Computed values

When Ca2Ta2O7 (Fd-3m) is measured, the volume is 12.67 Å³/atom (diffraction). r2SCAN+D4 gives Ca₂Ta₂O₇ in C2, #5 a volume per atom of 12.8 Å3/atom.
Experiment gives Na2O (Fm-3m) a volume of 14.25 Å³/atom (diffraction). rev-vdW-DF2 gives antifluorite Na₂O a volume per atom of 14.2 Å3/atom.
LDA gives MnPSe3 in R-3 a volume per atom of 19.3 Å3/atom.
GGA-PBE gives B20 CoSi in P213 a volume per atom of 10.9 Å3/atom.
optB88-vdW predicts that Li₂PbGeS₄ in I4̄2m, #121 has a volume per atom of 21.1 Å3/atom.
As measured, Cu2CoSnS4 (I-42m) has a volume of 19.63 Å³/atom (diffraction). r2SCAN+D4 predicts that stannite-type Cu₂CoSnS₄ has a volume per atom of 19.1 Å3/atom.
Experiment gives Zn2MoO4(SeO3) (P21) a volume of 13.87 Å³/atom (293 K, diffraction). PBE+D3 predicts that Zn₂MoO₄(SeO₃) in P2₁, #4 (remark: D3 may have made this false) has a volume per atom of 14.1 Å3/atom.
As measured, NiF2 (P42/mnm) has a volume of 11.12 Å³/atom (diffraction). optB88-vdW gives rutile-type NiF₂ a volume per atom of 11.3 Å3/atom.
Experimentally, Sr2TiO4 (I4/mmm) has a volume of 13.58 Å³/atom (diffraction). vdW-DF2 predicts that Ruddlesden-Popper Sr2TiO4 in I4/mmm has a volume per atom of 14.5 Å3/atom.
HSE06+D3 predicts that PdCrO₂ delafossite has a volume per atom of 10.9 Å3/atom.
In the lab, LaPd3 (Pm-3m) shows a volume of 18.89 Å³/atom (diffraction). HSE06+D3 gives L12 LaPd3 in Pm-3m a volume per atom of 17.4 Å3/atom.
BLYP gives PdIn in Pm-3m a volume per atom of 19.5 Å3/atom.
Measurements on CdGa2S4 (I-4) find a volume of 22.37 Å³/atom (diffraction). HSE predicts that defect chalcopyrite CdGa2S4 in I-4 has a volume per atom of 23.1 Å3/atom.
When Ho (P63/mmc) is measured, the volume is 31.12 Å³/atom (diffraction). rVV10 gives hcp Ho in P6₃/mmc, #194 a volume per atom of 31.3 Å3/atom.
As measured, Cs3Sb2Br9 (P-3m1) has a volume of 37.80 Å³/atom (diffraction). GGA-PBEsol predicts that Cs3Sb2Br9 in P-3m1 has a volume per atom of 36.8 Å3/atom.
In experiments on CaMn2O4 (Pbcm), the volume is 10.89 Å³/atom (293 K, diffraction). vdW-DF-cx predicts that CaMn2O4 in Pbcm has a volume per atom of 10.7 Å3/atom.
As measured, CsDyZnTe3 (Cmcm) has a volume of 35.46 Å³/atom (153 K, diffraction). r2SCANh gives CsDyZnTe₃ in Cmcm, #63 a volume per atom of 36.7 Å3/atom.
In experiments on Tb (P63/mmc), the volume is 32.13 Å³/atom (diffraction). revTPSS predicts that hcp Tb in P63/mmc has a volume per atom of 30.9 Å3/atom.
HSEsol gives Sc₃CrO₆ in R3̄, #148 a volume per atom of 11.0 Å3/atom.
As measured, NaYTe4O10 (P42/nbc) has a volume of 16.82 Å³/atom (298 K, diffraction). HSE gives NaYTe₄O₁₀ in P4₂/nbc, #133 a volume per atom of 16.8 Å3/atom.
As measured, Si2ON2 (Cmc21) has a volume of 11.70 Å³/atom (diffraction). optB88-vdW gives Si2ON2 in Cmc21 a volume per atom of 12.0 Å3/atom.
When CuFeSe2 (P-42c) is measured, the volume is 21.12 Å³/atom (diffraction). MS2 gives CuFeSe₂ in P4̄2m, #111 a volume per atom of 20.7 Å3/atom.
Measurements on BaTiSi3O9 (P-6c2) find a volume of 13.31 Å³/atom (diffraction). r2SCAN+D3 predicts that benitoite-type BaTiSi₃O₉ has a volume per atom of 13.3 Å3/atom.
Experimentally, TlCl (Pm-3m) has a volume of 29.68 Å³/atom (diffraction). optB88-vdW gives B2 TlCl a volume per atom of 28.3 Å3/atom.